Simulation summary

PBEsol gives RuNi₃Cu₃ (I4mm) a total magnetic moment per atom of 0.22 μB/atom. As measured, YCo3 (R-3m) has a net moment of 0.45 μB/atom (by vibrating-sample magnetometry, on a powder). PBEsol predicts that YCo3 (R-3m) (+2.4% uniaxial strain along [0001], other dimensions held) has a total magnetic moment per atom of 0.87 μB/atom. TM predicts that PtFe₁₅ (Pm3̄m) has a total magnetic moment per atom of 2.28 μB/atom. PBEsol predicts that MgHf2Ni9 (P4/mmm) (+2.4% biaxial strain in the (001) plane) has a total magnetic moment per atom of 0.06 μB/atom. r2SCAN gives ZrTaTi₂V₂Ru₂ (P4̄m2) a total magnetic moment per atom of 0.00 μB/atom. LDA predicts that CrCu₂ZnN (P4/mmm) has a total magnetic moment per atom of 0.24 μB/atom. rMS-RPBEl gives TlCdCrCl₆ (P312) a total magnetic moment per atom of 0.33 μB/atom. PBEsol predicts that Mn₂IrIn (F4̄3m) (at the lattice parameters of Mn₂CoIn) has a total magnetic moment per atom of 0.48 μB/atom. Measurements on unstrained Fe0.25Co0.25Ni0.25Pt0.25 (alloy, Fm-3m) find a saturation moment per atom of 1.464 μB (magnetization isotherm at 50 K). PBEsol predicts that FeCoPtNi (Pmmm) (+1% biaxial strain in the (001) plane) has a total magnetic moment per atom of 1.40 μB/atom. r2SCAN gives Zn₄MnSe₄Te (I4̄) a total magnetic moment per atom of 0.50 μB/atom. PBEsol predicts that Co₃Pd₅ (P4/mmm) (+3% (001) biaxial strain) has a total magnetic moment per atom of 0.94 μB/atom. HISS gives FeCoSi (Pnma) (5 GPa) (remark: doubtful: the run may have ended in a false, metastable or unconverged electronic or spin state) a total magnetic moment per atom of 1.23 μB/atom. r2SCAN+rVV10 predicts that FePS₄ (C2/m) has a total magnetic moment per atom of 0.17 μB/atom. r2SCAN gives Hf₅Mn₄Cu (P4/mmm) a total magnetic moment per atom of 0.93 μB/atom. PBEsol predicts that CoAu₃In₃Sn (Pmm2) (ferromagnetic) has a total magnetic moment per atom of 0.09 μB/atom. In the lab, CrTe (P63/mmc) shows a saturation moment per atom of 1.2 μB. LDA predicts that CrTe (I-4m2) (remark: not the ground state) has a total magnetic moment per atom of 0.00 μB/atom.